formula & space group & case & functional & remark & result & experiment \\
\hline
γ-Si$_{3}$N$_{4}$ & Fd$\bar{3}$m & - & SCAN & - & E$_{form}$ -1.2 eV per atom & formation enthalpy -776 kJ/mol (powder, oxide melt drop solution calorimetry) \\
Cs4Rb2OTe2 & C2/m & - & r²SCAN & - & ρ$_{calc}$ 4.365 g/cm3; mean nearest-neighbor separation 3.043 angstrom; lattice constant a 14.09 angstrom; unit cell dimension b 8.114 angstrom; c-axis length 6.486 angstrom; β angle of the conventional unit cell 92.18 ° & - \\
K2HgBr2Cl2 & C2/m & - & r2SCAN+D3(BJ)-ATM & doubtful: it includes the strain energy of another functional's geometry & E$_{form}$ -1.6 eV per atom & - \\
Ta$_{2}$Nb$_{2}$As$_{5}$P$_{3}$ & P1 & - & GGA-PBEsol & - & atomic volume 17 A^3/atom & - \\
TiAg$_{3}$ & P6$_{3}$/mmc & ε$_{biax}$ = +1% in the (0001) plane & HSE03 & - & calculated bandgap 0.0 eV & - \\
Pt3Cd2 & C2/m & - & r²SCAN & - & N(E) within ~0.4 eV of E$_{F}$ 0.515 states/eV per atom; maximum zone-centre vibrational frequency of the computational cell 194.7 cm-1 & - \\
WTiRh$_{6}$ & P$\bar{6}$m2 & - & vdW-DF2 & doubtful: it includes the strain energy of another functional's geometry & E$_{form}$ -0.3 eV per atom & - \\
KNaCuAs & Ama2 & - & PET-OMat-S (machine-learned potential) & - & v$_{t}$ (polycrystal) 1.737 km/s; Debye temperature from elastic constants 197.8 K & - \\
HgO & R3m & - & r²SCAN & - & atomic volume 17 A^3/atom & HgO (Imm2): volume 16.13 Å³/atom (diffraction) \\
SnGe$_{4}$Pb$_{7}$ & P3m1 & - & HSE & - & N(E) within ~0.4 eV of E$_{F}$ 0.472 states/eV per atom & - \\
HfS & F$\bar{4}$3m & - & MS1 & - & E$_{form}$ -0.7 eV per atom & - \\
TaZn$_{5}$ & P$\bar{6}$2m & - & PET-MAD-S 1.6 (machine-learned potential) & - & C11 100.1 GPa; C12 134.3 GPa; C13 70.74 GPa; C33 169.7 GPa; C44 54.04 GPa & - \\
Hf2Ge & I4/mcm & - & HSE & - & N(E) within ~0.2 eV of E$_{F}$ 0.354 states/eV per atom & - \\
NbTi$_{2}$AlB & P4/mmm & - & HSEsol & - & bulk modulus B 164 GPa & - \\
TlBi & P4/mmm & - & HSE & doubtful: it includes the strain energy of another functional's geometry & E$_{form}$ 0.0 eV per atom & - \\
TiTa$_{4}$Mo & C2/m & +1.5% axial strain in the [100] direction & PET-OMat-S (machine-learned potential) & - & atomic volume 18 A^3/atom & - \\
YCuOSe & P4/nmm & at 7.5 GPa & N12 & without LO-TO splitting & highest Γ-point phonon frequency 555 cm-1 & - \\
Cs4Na2AsP & P-6m2 & - & PET-OMat-S+D3(BJ) (machine-learned potential) & - & atomic volume 39 A^3/atom & - \\
Ni$_{8}$Sn & I4/mmm & ε$_{biax}$ = +3% in the (001) plane & LDA & - & net magnetic moment μ 0.2 μB/atom & - \\
Ta$_{3}$NbV$_{2}$N$_{6}$ & P$\bar{6}$ & - & GGA-PBEsol & - & softest optical mode frequency at q = 0 (negative if unstable) 157.9 cm-1; phonon contribution to the basal-plane electrical resistivity at 300 K 18.18 micro-ohm cm; phonon resistivity ρ$_{ph}$ parallel to c at T = 300 K 20.37 micro-ohm cm; electron-phonon interaction constant lambda 0.143; electron mean free path λ (300 K) 18.80 nm & - \\
Ca$_{2}$HgNBi & P4/mmm & - & GGA-PBEsol & without LO-TO splitting & highest Γ-point phonon frequency 366 cm-1 & - \\
PdSe2F & C2221 & - & r²SCAN & - & atomic volume 19 A^3/atom & - \\
Sr$_{2}$CrNbO$_{6}$ & C2/m & +2% axial strain in the [010] direction & r2SCAN+rVV10 & not the ground state & largest on-site spin moment 2.486 μ_B & - \\
Hf2Zr3N4 & P-3m1 & - & GGA-PBEsol & - & softest optical mode frequency at q = 0 (negative if unstable) 44.87 cm-1 & - \\